kesterite-type Cu2ZnSnS4: theory against experiment

Lattice constant c. In the lab it is 10.88 Å and 10.842 Å (kesterite, X-ray powder diffraction). Calculations give 10.86 Å with PBE0, 10.64 Å with LDA, 10.8 Å with vdW-DF-cx, 10.76 Å with GGA-PBEsol, 11.26 Å with vdW-DF2, 11.01 Å with BEEF-vdW, 10.93 Å with optB88-vdW, 10.99 Å with LAK, 10.76 Å with r2SCAN+D3, 10.73 Å with HSE06+D3, 10.87 Å with HSE, 10.94 Å with GGA-PBE, 10.82 Å with r²SCAN and 10.82 Å with r2SCANh.

Formation energy. Measurements give -468 kJ/mol, or -0.606 eV per atom (formation enthalpy, at 298 K, by reaction calorimetry from simple sulphides). Calculations give -0.465 eV/atom with GGA-PBE, -0.59 eV/atom with HSE, -0.599 eV/atom with PBE0, -0.545 eV/atom with PBE+D3, -0.489 eV/atom with GGA-PBEsol, -0.418 eV/atom with revPBE, -0.542 eV/atom with rev-vdW-DF2, -0.596 eV/atom with vdW-DF-cx, -0.413 eV/atom with MS2, -0.614 eV/atom with r2SCANh, -0.572 eV/atom with r2SCAN, corrected for spin-orbit coupling, -0.576 eV/atom with r²SCAN, -0.606 eV/atom with B3LYP and -0.604 eV/atom with LDA.

Highest zone-center phonon (calculated without LO-TO splitting). In the lab it is 352 cm⁻¹ (single crystal, polarised Raman scattering). Calculations give 338.8 cm⁻¹ with GGA-PBEsol, 344.1 cm⁻¹ with r²SCAN, 315.2 cm⁻¹ with SevenNet-l3i5 (machine-learned potential), 353.9 cm⁻¹ with HSE, 315 cm⁻¹ with revPBE, 360.4 cm⁻¹ with HSE12s, 322.2 cm⁻¹ with PET-OMat-S (machine-learned potential), 352 cm⁻¹ with LDA, 321.2 cm⁻¹ with GGA-PBE, 340.2 cm⁻¹ with WC and 333.8 cm⁻¹ with PET-OMAD-S (machine-learned potential).